Simulation summary

Task: estimate the GFN1-xTB (tight binding) result for Ga3InP4 in R3m ((11-20) biaxial strain, ε = +1.6%).
Answer: volume per atom 23.7 Å³ per atom

Q: What does PBEsol give for SrSc2NbO6 in Pmc21?
A: The enthalpy of formation is -3.10 eV per atom.

Task: estimate the PET-OMat-S (machine-learned potential) result for AlIn in Pm-3m.
Answer: volume per atom 22.7 Å³ per atom

Task: estimate the PBEsol result for γ-magnesium hydride in Pbcn (relaxed from Pca21).
Answer: relative total energy (Pbcn phase taken as zero) 0.000 meV/atom

Task: estimate the r2SCAN result for Al5As2P3 in I-4m2 ((110) biaxial strain, ε = -0.75%).
Answer: strain energy 1.001 meV/atom and mean biaxial stress (tension positive) -1.005 GPa

Q: What does PBE give for AlGaIn2Sb4 in P3m1 ((11-20) biaxial strain, ε = -3.6%) (remark: doubtful)?
A: The strain energy is 22.89 meV/atom.

Q: What does PBE+D3(BJ) give for Bi2S3Sb2Te3 in R3m?
A: The lattice constant a is 4.135 Å, the length of lattice vector c is 57.11 Å, the D_calc is 6.718 g/cm³, the average nearest-neighbor distance ⟨dNN⟩ is 2.913 Å, the shortest Bi nearest-neighbour distance is 2.766 Å and the maximum distance from Bi to its first-shell neighbors is 3.027 Å.

Task: estimate the HSE06@PBE result for Cs2NbO6Ta in P4/mmm.
Answer: calculated VBM–CBM gap 3.11 eV

Task: estimate the revPBE result for Zn2AsI in P-6m2.
Answer: DOS at EF 0.188 states/eV per atom and average Fermi velocity 4.951 10⁵ m/s

Task: estimate the RPBE result for Hf2N7Ru5 in C2/m (remark: doubtful: it includes the strain energy of another functional's geometry).
Answer: enthalpy of formation 0.12 eV per atom

Task: estimate the PBE result for Sb in Pm-3m (remark: doubtful).
Answer: D(E) averaged from about 0.2 eV below to about 0.2 eV above EF 0.477 states/eV per atom

Task: estimate the PBE result for bcc nickel.
Answer: D(E) averaged from about 0.2 eV below to about 0.2 eV above EF 1.674 states/eV per atom, average Fermi velocity 2.658 10⁵ m/s, spin polarization near the Fermi level -65.47 %, largest single-site spin moment (m_max) 0.585 μB and energy relative to the face-centred cubic (fcc) structure 97.90 meV/atom
Experiment gives Ni (Fm-3m) an ordered moment of 0.62 μB (for Ni, neutron scattering).

Q: What does MACE-MPA-0 (machine-learned potential) give for CuZr in Cm ((001) biaxial strain, ε = -0.75%)?
A: The strain energy is 0.718 meV/atom and the mean biaxial stress (tension positive) is -0.835 GPa.

Q: What does PBEsol give for GeSc2Te4 in Cccm?
A: The volume per atom is 27.9 Å³ per atom.

Task: estimate the PBEsol result for CoFe3Ni4Pd4 in Pmm2 ((001) biaxial strain, ε = +0.8%).
Answer: maximum distance from Co to its first-shell neighbors 2.586 Å and lattice strain Δd/d0 of the (001) planes -0.862 %

Task: estimate the PBEsol result for dinickel silicide (Ni2Si) in Fm-3m.
Answer: K0 187 GPa
Experimentally, Ni2Si (orthorhombic Pbnm, Pnma) has a bulk modulus of 147 GPa (x-ray diffraction).